Computed values

rVV10 gives HfZrTiTe3S3 (P1) a cell volume per atom of 26.8 Å³/atom. PET-OMAD-S (machine-learned potential) gives ordered MgSe0.5S0.5 (P3m1) ((4+4) SL) a cell volume per atom of 24.3 Å³/atom. PET-OMat-S (machine-learned potential) predicts that GaAl2As2Sb (I-4m2) has a cell volume per atom of 25.8 Å³/atom. DFT (r2SCAN) predicts that ScPtPdZn (I-4m2) has a cell volume per atom of 15.6 Å³/atom. MACE-MPA-0 (machine-learned potential) gives L21 HfCo2Ga (-2% uniaxial strain parallel to [111]) a cell volume per atom of 13.4 Å³/atom. MACE-MPA-0 (machine-learned potential) gives H1 Ir1 S2 (R3m) (remark: doubtful: it relaxed to a cell whose proportions differ from the given one's by over 8%) a cell volume per atom of 18.3 Å³/atom. optB88-vdW gives Hf1 In2 Tl1 (I-4m2) a cell volume per atom of 23.2 Å³/atom. DFT-PBEsol predicts that Ga1 P1 Pt5 (P4/mmm) has a cell volume per atom of 14.9 Å³/atom. PET-OMat-S+D3(BJ) (machine-learned potential) predicts that S4 Sn1 Zr1 (P-3m1) ((2+2) SL) has a cell volume per atom of 22.2 Å³/atom. r²SCAN-L gives ordered Mg0.5Zn0.5S0.75Se0.25 (Pm) a cell volume per atom of 21.8 Å³/atom. DFT (r2SCAN) predicts that NbVCu8 (Cmmm) has a cell volume per atom of 12.3 Å³/atom. DFT-PBEsol gives silver aluminum selenide (P3m1) (+1% uniaxial strain parallel to [1-100]) a cell volume per atom of 21.0 Å³/atom. As measured, unstrained AgAlSe2 (I-42d) has a volume of 23.83 Å³/atom (diffraction). SevenNet-l3i5 (machine-learned potential) gives Al1 Lu1 Si2 (P-3m1) a cell volume per atom of 19.2 Å³/atom. HSEsol gives Co2 Ir1 Nb1 (P4/mmm) a cell volume per atom of 12.4 Å³/atom. DFT (r2SCAN) predicts that Al1 Ir1 Pd1 Zr1 (F-43m) has a cell volume per atom of 16.2 Å³/atom. HSE06+D3(BJ) gives Te1 V2 (P4/nmm) a cell volume per atom of 16.4 Å³/atom. DFT (r2SCAN) predicts that C1 Ge1 Si2 (Cm) has a cell volume per atom of 15.9 Å³/atom. GAM gives B8 Nb1 V1 (C2/m) a cell volume per atom of 8.1 Å³/atom. DFT (r2SCAN) predicts that lithium aluminate (I-42d) has a cell volume per atom of 10.1 Å³/atom. In the lab, LiAlO2 (P41212) shows a volume of 10.43 Å³/atom (345 K, diffraction). DFT (r2SCAN) gives CuGaC4N4 (P-43m) a cell volume per atom of 19.6 Å³/atom. DFT (r2SCAN) predicts that Ga1 Li1 Nb1 Rh1 (F-43m) has a cell volume per atom of 14.2 Å³/atom. MS-PBEl gives Au2 Cr1 O2 (P-3m1) (ε_biax = -1% in the (0001) plane) a cell volume per atom of 12.9 Å³/atom. AM05 predicts that Hf1 Zr2 (P6/mmm) (ε_biax = -0.5% in the (0001) plane) has a cell volume per atom of 21.7 Å³/atom. BEEF-vdW gives Lu2PbI2 (R-3m) (-0.75% biaxial strain in the (0001) plane) a cell volume per atom of 36.7 Å³/atom.